First-principles data

crystal & symmetry & system & expt. & theory & remark & cell volume per atom [Å³/atom] \\
\hline
Zr3NbAl2C2 & P-6m2 & - & - & r2SCAN & - & 16.6 \\
Cs2PF6 & Fm-3m & - & - & r2SCAN & - & 20.0 \\
Mn$_{5}$Pd & Amm2, orthorhombic & - & - & r2SCAN & - & 11.2 \\
YAB (Al$_{3}$B$_{4}$O$_{12}$Y) & R32, rhombohedral & at 12 GPa & Al3B4O12Y (R32) at ambient pressure: volume = 9.02 Å³/atom (diffraction) & PET-OMat-S (machine-learned potential) & - & 8.7 \\
PSb$_{2}$Te$_{3}$ & Cm, monoclinic & +1% uniaxial strain along [001] & - & r²SCAN+D3(BJ) & doubtful: the cells may differ in a second way, such as a distortion that only some of them made, so their differences needn't come from the stated change & 30.2 \\
Ca3Cu7MgZn & R3m & - & - & PET-OMat-S (machine-learned potential) & - & 17.3 \\
Al$_{6}$MoNb & P4/mmm, tetragonal & -3% uniaxial strain along [001] & - & HSE06 & - & 15.0 \\
MoSiV & Pnma, orthorhombic & - & - & PBEsol & - & 14.0 \\
Au$_{4}$Ti & I4/m, tetragonal & -3% uniaxial strain along [110] & - & SevenNet-0 (machine-learned potential) & - & 17.4 \\
BaGe$_{2}$Sm & Cmcm, orthorhombic & - & - & PBEsol & - & 28.3 \\
Al$_{3}$Cu$_{4}$Ni$_{2}$Pt & P3m1, trigonal & - & - & BEEF-vdW & - & 14.6 \\
ordered ZrS$_{1.5}$Se$_{0.5}$ & Fmm2, orthorhombic & at 12 GPa & - & GFN1-xTB (tight binding) & - & 17.1 \\
NaRuBiSbO6 & R3 & +1.2% biaxial strain in the (0001) plane & - & PBEsol & - & 13.3 \\
AgAuS$_{4}$ & P2/c, monoclinic & +2% biaxial strain in the (001) plane & - & HSE06 & - & 22.0 \\
Al$_{4}$Co$_{2}$Mn & R-3m, rhombohedral & - & - & PBEsol & - & 13.1 \\
Ag$_{2}$MgSSe$_{3}$Si & Cm, monoclinic & - & - & PET-OMat-S (machine-learned potential) & - & 24.8 \\